Computed values

According to r2SCAN, Ba2SrMg intermetallic (P4/mmm, No. 123) has an average volume per atom of 52.3 Å³ per atom.
According to EAM (force field), Mo5Al intermetallic (Cmmm, No. 65) has an average volume per atom of 15.9 Å³ per atom.
According to r2SCAN, the yttrium molybdenum nitride YMoN3 (Ama2, No. 40) has an average volume per atom of 14.6 Å³ per atom.
According to r2SCAN, In3Ga5N8 (P3m1) has an average volume per atom of 12.9 Å³ per atom.
According to r2SCAN, wurtzite cadmium oxide (P63mc, No. 186) has an average volume per atom of 16.2 Å³ per atom. In the lab, CdO (Fm-3m) shows a volume of 12.94 Å³/atom (diffraction).
According to PET-OMAD-S (machine-learned potential), AgCuAl2Te4 (I-4) (+2% biaxial strain in the (100) plane) has an average volume per atom of 28.8 Å³ per atom.
At the PBEsol level, In2GaAlAs3P (Cm) shows an average volume per atom of 24.6 Å³ per atom.
At the HSE06+D3(BJ) level, the indium zinc gallium selenide InZn3GaSe6 (R3m, No. 160) shows an average volume per atom of 23.0 Å³ per atom.
At the PBEsol level, LiNaSO4 (I-4) shows an average volume per atom of 13.6 Å³ per atom. In the lab, LiNaSO4 (P31c) shows a volume of 11.83 Å³/atom (296 K, diffraction).
According to PBEsol, Ag2SSiTe2 (Cmc21, No. 36) has an average volume per atom of 25.9 Å³ per atom.
According to PET-OMAD-S (machine-learned potential), FRb3Te (Pm-3m, No. 221) (+3% equibiaxial strain in (001)) has an average volume per atom of 34.4 Å³ per atom.
At the r2SCAN+D3(BJ)-ATM level, the zinc hafnium oxide ZnHfO3 (R-3, No. 148) shows an average volume per atom of 11.5 Å³ per atom.
According to LDA, Y2AuCu intermetallic (Amm2, No. 38) has an average volume per atom of 21.4 Å³ per atom.
At the PBEsol level, As2Si2TaW (P4mm, No. 99) shows an average volume per atom of 15.5 Å³ per atom.
According to PBEsol, Cu2InGaSe4 (I-4) (-1% uniaxial strain along [110]) has an average volume per atom of 22.7 Å³ per atom.
According to PBEsol+D3, indium(III) sulfide (In2S3) (R-3c, No. 167) has an average volume per atom of 22.1 Å³ per atom. Experiment gives it a volume of 21.83 Å³/atom (diffraction).
According to LDA, the bismuth scandium aluminum oxide Bi2ScAlO6 (R3, No. 146) (+1.5% equibiaxial strain in (0001)) has an average volume per atom of 12.1 Å³ per atom.
At the MACE-MPA-0 (machine-learned potential) level, Fe5Ga (Cmmm) shows an average volume per atom of 12.2 Å³ per atom.
At the PBEsol level, Ti2TaAl3 intermetallic (Cmmm, No. 65) shows an average volume per atom of 15.9 Å³ per atom.
At the r2SCAN level, the cadmium tin telluride Cd3SnTe4 (I-42m, No. 121) shows an average volume per atom of 37.9 Å³ per atom.
At the PBEsol level, Mg4La intermetallic (I4/m, No. 87) shows an average volume per atom of 25.6 Å³ per atom.
At the r2SCAN+D3(BJ)-ATM level, gallium niobate (GaNbO4) (C2/m, No. 12) (-1.5% equibiaxial strain in (001)) shows an average volume per atom of 12.2 Å³ per atom. Experimentally, unstrained GaNbO4 (C2) has a volume of 12.59 Å³/atom (diffraction).
According to SevenNet-l3i5 (machine-learned potential), GdY3Ir6Ga2 (R3m) has an average volume per atom of 18.2 Å³ per atom.
At the MS0 level, the cesium lanthanum selenide CsLaSe2 (P-3m1, No. 164) shows an average volume per atom of 37.0 Å³ per atom.